| Formula | Symmetry | Case | Functional | Result | experiment |
|---|---|---|---|---|---|
| manganese monogermanide | #191 | - | r2SCAN+rVV10 | net magnetization 1.10 μB/atom | MnGe (cubic B20 (FeSi type), P213): saturation moment per atom = 1 μB (ceramic, high-field magnetisation) |
| BeI$_3$Rb | #12 | neutral Rb vacancy defect, 30-atom host supercell | r2SCAN | theoretical maximum gap around the Fermi energy 4.641 eV; theoretical E$_{gap}$ (HOMO-LUMO) 0.000 eV | - |
| NiTi$_3$ | #63 | (001) facet, 8.2 Å thick film | HSE06 | work function 3.80 eV | - |
| BaPt2Sb2 | C2/m | neutral Ba vacancy, 40-atom cell, from the pure elements | SevenNet-l3i5 (machine-learned potential) | E$_f$ 2.86 eV | - |
| hexagonal cobalt(II) sulfide | - | (10-10) facet, 11.4 Å thick film | r2SCAN+rVV10 | theoretical electronic band gap 0.00 eV | - |
| BaMgAuZn | R3m | (11-20) surface, 4.7 Å film | r2SCAN | work function 2.54 eV | - |
| PbS$_5$Sr$_4$ | #87 | (110) facet, 20.0 Å thick film | BLYP | valence band maximum below the vacuum level 3.41 eV | - |
| C$_2$CoLa | #9 | - | MACE-MPA-0 (machine-learned potential) | volume 13.6 Å³/atom | - |